NbS2, sheet, on the lattice of VS2 / PET-OMat-S (machine-learned potential) / lowest optical phonon frequency at Γ (imaginary shown as negative): 227.9 cm⁻¹
HfZrSi$_{2}$ [Pmc2$_{1}$, no. 26] / PET-OMAD-S (machine-learned potential) / atomic volume: 17 Å³/atom
SnSiGe$_{2}$ [I$\bar{4}$2d, no. 122], -1% biaxial strain in the (001) plane / PET-MAD-S 1.6 (machine-learned potential) (remark: without LO-TO splitting) / highest Γ-point phonon frequency: 389 cm⁻¹
rock-salt LaAs / DFT-r2SCAN (remark: doubtful: so small a gap may close between the k-points) / calculated band gap: 0.1 eV
FeCoNi2 [R-3m] / DFT-PBEsol / unit-cell parameter a: 2.457 angstrom / unit cell dimension c: 24.27 angstrom / ρ: 9.111 g/cm³ / average distance from each atom to its closest neighbor: 2.457 angstrom / min. Ni–1NN distance: 2.457 angstrom / largest Ni–ligand distance in the first coordination shell: 2.483 angstrom
TaWS$_{4}$, two-dimensional crystal / DFT-PBEsol / electronic density of states near the Fermi level (within about 0.2 eV): 0.414 states/eV per atom
Cd$_{3}$MgTe$_{4}$ [Cmmm, no. 65] / DFT-PBEsol / ρ: 6.742 g/cm³ / average distance from each atom to its closest neighbor: 2.984 angstrom / unit-cell parameter a: 8.475 angstrom / cell length b: 11.98 angstrom / unit cell dimension c: 4.229 angstrom / mean bond length between the Te site and its 6 nearest neighbours: 2.994 angstrom
Sc$_{6}$GaTe$_{2}$ [P$\bar{6}$2m, no. 189] / DFT-r2SCAN / atomic volume: 23 Å³/atom
K$_{2}$NaAlF$_{6}$ [Fm$\bar{3}$m, no. 225], -2.25% biaxial strain in the (111) plane / DFT-PBE / ε$_{∞}$ (isotropic average): 2.014 / isotropically averaged refractive index n(λ → ∞): 1.419 / birefringence (n$_{e}$ − n$_{o}$): 0.000; vs observed: unstrained K2NaAlF6 (Fm-3m): refractive index 1.376 (at 589 nm)
Zr$_{2}$CoNiIn [Cmmm, no. 65], -1.5% biaxial strain in the (001) plane / DFT-PBEsol / atomic volume: 16 Å³/atom
Mg$_{4}$TiSiO$_{8}$ [P3m1, no. 156] / HSEsol / calculated minimum direct band gap: 6.224 eV
NiPS$_{3}$ [C2/m, no. 12] / PBEsol+U / magnetization M: 0.0 μB per atom
Sb$_{2}$STe$_{2}$, two-dimensional crystal, +0.75% biaxial strain in its plane / DFT-PBEsol / ΔE vs. the undeformed cell: 0.822 meV/atom / average in-plane stress (tensile positive): 0.619 N/m
Pd$_{7}$Ga$_{3}$ [C2/m, no. 12], -2% biaxial strain in the (001) plane / DFT-r2SCAN / largest Ga–ligand distance in the first coordination shell: 3.044 angstrom / relative change in the (001) interplanar spacing: 2.627 %
Ni2Cu3Ag3 [P-6m2] / DFT-r2SCAN / calculated band gap: 0.0 eV
TiCrC [P3m1, no. 156] / DFT-PBE / atomic volume: 11 Å³/atom
Ga4TeSe3 [P3m1], -0.75% uniaxial strain along [1-100] / PBE+D3(BJ) / average transverse strain: 0.184 %
TiTaRu$_{2}$ [Fm$\bar{3}$m, no. 225] / LDA+SOC (remark: doubtful) / electronic density of states near the Fermi level (within about 0.2 eV): 0.887 states/eV per atom
SrPbNb$_{2}$O$_{6}$ [I$\bar{4}$2m, no. 121] / MACE-MPA-0 (machine-learned potential) / atomic volume: 14 Å³/atom
B2 TiAl [Pm$\bar{3}$m, no. 221] / DFT-PBE / formation enthalpy: -0.3 eV per atom; vs observed: TiAl (L10 (γ), P4/mmm): formation enthalpy -75.3 kJ/mol, or -0.39 eV/atom (298 K)
TaNb$_{2}$AsO$_{10}$ [P$\bar{4}$, no. 81] / DFT-PBEsol (remark: doubtful) / hole effective mass m$_{h}$* harmonically averaged over directions: 2.362 m_e
AlNbO$_{4}$ [P$\bar{4}$m2, no. 115] / PET-OMat-S (machine-learned potential) / atomic volume: 10 Å³/atom
RbLaCuO$_{3}$ [Imm2, no. 44], at 2 GPa / DFT-PBE / electronic density of states near the Fermi level (within about 0.2 eV): 0.168 states/eV per atom
Cd$_{2}$Ga$_{2}$O$_{5}$ [P$\bar{3}$m1, no. 164], at 2 GPa / GW (G₀W₀@PBE) / calculated band gap: 1.6 eV
wurtzite AlN [P6$_{3}$mc, no. 186], +0.8% uniaxial strain along [11-20] / DFT-PBEsol / unit-cell parameter a: 3.114 angstrom / unit cell dimension c: 4.975 angstrom / ρ: 3.241 g/cm³ / average distance from each atom to its closest neighbor: 1.893 angstrom / min. N–1NN distance: 1.893 angstrom / largest N–ligand distance in the first coordination shell: 1.905 angstrom; vs observed: unstrained AlN (point group 6mm, P63mc): density 3.26 g/cm³; unstrained AlN (wurtzite, P63mc): a = 3.11, c = 4.98 Å (298 K, ultrafine powder, X-ray diffraction)
Ti$_{3}$Ru$_{2}$Al$_{3}$ [Pmm2, no. 25], -1.6% uniaxial strain along [100] / DFT-PBEsol / electronic density of states near the Fermi level (within about 0.2 eV): 0.800 states/eV per atom / largest single-site spin moment (m$_{max}$): 0.000 μB
hexagonal GeO$_{2}$ / DFT-r2SCAN / bulk modulus K: 41 GPa; vs observed: bulk modulus 39.1 GPa (α-quartz)
cubic perovskite SrRuO$_{3}$ / vdW-DF-C09 / electronic density of states near the Fermi level (within about 0.2 eV): 0.651 states/eV per atom / electron spin polarization in an energy window around E$_{F}$: 12.75 % / largest single-site spin moment (m$_{max}$): 0.883 μB; vs observed: SrRuO3 (Pnma): ordered moment 1.4 μB (for Ru, at a low temperature, by neutron diffraction, on a powder)
Ga$_{2}$PSb [P3m1, no. 156], on the lattice of In2PSb / HSE03 / calculated band gap: 0.0 eV
CdZnTe2 [P-4m2] / SCAN / formation enthalpy: -0.5 eV per atom
ScGe2SbTe5 [P3m1] / GLLB-SC / electron effective mass: 0.55 m_e
MgZn$_{2}$O$_{3}$ [Cc, no. 9] / optB88-vdW / electron effective mass: 0.25 m_e